[PET-OMat-S (machine-learned potential)] Mn2FeGeN (I4/mcm): mean atomic volume = 10.8 Å³/atom
[r²SCAN] ruthenium trioxide (P6322, No. 182), substitutional phosphorus on the oxygen site, 1 in 18: c lattice constant = 4.357 Å, average distance from the dopant site to its 2 nearest neighbors = 1.588 Å, atomic volume change ΔΩ/Ω0 = 4.169 %
[DD-RSH-CAM] CuSiO3 (Pmma), Cl substituting for O (2-fold site), 1 in 18 (remark: not the ground state; doubtful: the moment doesn't fit the electron count, so bands are partly filled on this k-mesh): computed maximum bandgap in the neighbourhood of the Fermi energy = 5.812 eV, computed E_LUMO − E_HOMO = 0.000 eV, net μ_spin per cell = 5.25 Bohr magnetons, highest spin magnetic moment among all atomic sites = 0.890 Bohr magnetons [observed: undoped CuSiO3 (dehydrated dioptase, R-3): band gap 3.52 eV (powder, 300 K, UV-VIS reflectance)]
[vdW-DF2] Hf5TiCuTe2 (Amm2, No. 38) (remark: doubtful: it includes the strain energy of another functional's geometry): ΔE_mix vs. P-62m Hf6CuTe2 and P-62m Ti6CuTe2 = 14.56 meV atom⁻¹
[PET-OMat-S (machine-learned potential)] Cs4Cu3NiAs4 (P1, No. 1): bulk elastic modulus = 20 GPa
[PBEsol] V11Ir (Immm), (001) surface, 18.7 Å film: work function Φ = 4.84 eV
[r²SCAN] Fe4PdNi5 (Pmmm, No. 47): bulk elastic modulus = 193 GPa
[PBEsol] FeCoPt4Ni4 (P4mm, No. 99), (110) surface plane, 7.5 Å film: surface energy = 2.44 J/m²
[PBEsol] La6CO5 (C2/m, No. 12), neutral lanthanum vacancy (site 1 of 2), 36-atom cell, from the pure elements: energy of formation = 2.86 eV
[PBEsol] AgIn4 (I4/mmm, No. 139), neutral silver vacancy, 25-atom cell (remark: doubtful): mean density of states in a window of roughly ±0.4 eV centred on EF = 0.406 states/eV per atom
[rVV10] Ge5Te6 (C2/m): mean density of states in a window of roughly ±0.4 eV centred on EF = 0.490 states/eV per atom
[PBEsol] MoCuAl4 (I4/mmm), Cd substituting for Al, 1 in 16: mean density of states in a window of roughly ±0.4 eV centred on EF = 0.175 states/eV per atom
[PBEsol] ZnSnO3 (R32), Ge substituting for Sn, 7.14% Ge: computed maximum bandgap in the neighbourhood of the Fermi energy = 1.143 eV, computed E_LUMO − E_HOMO = 1.143 eV [observed: undoped ZnSnO3 (R-3): band gap 3.7 eV (powder, optical absorption)]
[r2SCAN+rVV10] Pt2Se3Te (P2/m), Bi substituting for Te, 1 in 4: a = 6.623 Å, unit cell dimension b = 3.822 Å, c lattice constant = 10.41 Å, average distance from the dopant site to its 3 nearest neighbors = 2.737 Å, atomic volume change ΔΩ/Ω0 = -0.252 %
[PBEsol] GaAl4PAs4 (Imm2): lowest optical-branch frequency at the BZ center (negative for an imaginary mode) = 73.37 cm⁻¹
[PBEsol] Ba2SrPd4Sn3 (P-4m2), neutral Pd vacancy (site 2 of 3), 30-atom cell: mean density of states in a window of roughly ±0.4 eV centred on EF = 0.623 states/eV per atom
[DD-r2SCANH] GeSi11 (Fmm2, No. 42), substitutional indium on the silicon site (site 6 of 8), 1 in 33 (remark: doubtful): net μ_spin per cell = 0.000 Bohr magnetons, highest spin magnetic moment among all atomic sites = 0.000 Bohr magnetons
[r²SCAN] LiNbO3-type zinc metatitanate, substitutional hafnium on the zinc site, 1 in 8: net μ_spin per cell = 2 Bohr magnetons, highest spin magnetic moment among all atomic sites = 0.301 Bohr magnetons
[PET-OMat-S (machine-learned potential)] Y2CoIn2 (C2/m, No. 12): bulk elastic modulus = 59 GPa
[r2SCAN-L] CrIr5 (P-62m, No. 189): mean density of states in a window of roughly ±0.2 eV centred on EF = 0.845 states/eV per atom
[r2SCAN+rVV10] WO3 (Pm-3m), Cd substituting for W, 1 in 8: substitution energy E_sub = 12.78 eV
[HSE06] cobalt distannide (I4/mcm, No. 140), substitutional niobium on the tin site, 25% Nb: mean density of states in a window of roughly ±0.4 eV centred on EF = 0.415 states/eV per atom
[HSE06] InGaAl4P6 (P1, No. 1): formation energy = -0.62 eV atom⁻¹
[HSE06+D3(BJ)] V3SnSe8 (P-3m1, No. 164): magnetic moment per atom = 0.29 μB per atom